First-principles data

- hexagonal GeSb4Te7: r2SCAN+rVV10 V/N 31.7 A^3/atom
- CuNi8Rh15O32 (Cm): r2SCAN+U V/N 10.9 A^3/atom
- alpha-MoO3: r²SCAN V/N 13.0 A^3/atom [experimental value: volume = 12.69 Å³/atom (diffraction)]
- CuGa3As2Se2 (P-4m2): HSE06+D3 V/N 21.6 A^3/atom
- Tc3Si (P4/mmm): r²SCAN V/N 13.5 A^3/atom
- Al4C2SeS (I-4): r2SCANh V/N 15.7 A^3/atom
- Nb2Mo (I4/mmm): r²SCAN V/N 17.1 A^3/atom
- Hf2Nb2C3 (C2/m): GGA-PBEsol V/N 13.1 A^3/atom
- Y6Pd2C (P21/c): HSE06 V/N 25.0 A^3/atom
- TiTa2C3 (P-3m1): r²SCAN V/N 10.8 A^3/atom
- Mg3O2(OH)2 (P-3m1): r2SCAN+rVV10 V/N 8.5 A^3/atom
- LaMgRu (Cmce): r²SCAN V/N 24.1 A^3/atom